With PET-OMat-S (machine-learned potential), we obtain for CaAgRhH6 (F-43m, No. 216) (uniaxial strain ∥ [001]: +1.5%) a V/N of 10 Å³/atom. Calculations on Zn2Y2Cu2As3P (Cm, No. 8) with r²SCAN+D3(BJ) yield a V/N of 19 Å³/atom. With vdW-DF2, we obtain for BaSrHf2O6 (R3, No. 146) a V/N of 17 Å³/atom. Calculations on Mg2CdHgSe4 (I-4) with AM05 yield a V/N of 28 Å³/atom. With GFN1-xTB (tight binding), we obtain for Ga2AlPAs2 (I-4m2, No. 119) (-0.8% isotropic strain within the (001) plane) a V/N of 22 Å³/atom. Calculations on MgAu5As (P4/mmm, No. 123) with r²SCAN+D3(BJ) yield a V/N of 18 Å³/atom. Calculations on rock salt HfN (uniaxial strain ∥ [111]: +0.8%) with optB88-vdW yield a V/N of 12 Å³/atom. As measured, unstrained HfN (Fm-3m) has a volume of 11.53 Å³/atom (diffraction). With MACE-MPA-0 (machine-learned potential), we obtain for MgLaPdSi2 (I-4m2, No. 119) a V/N of 19 Å³/atom.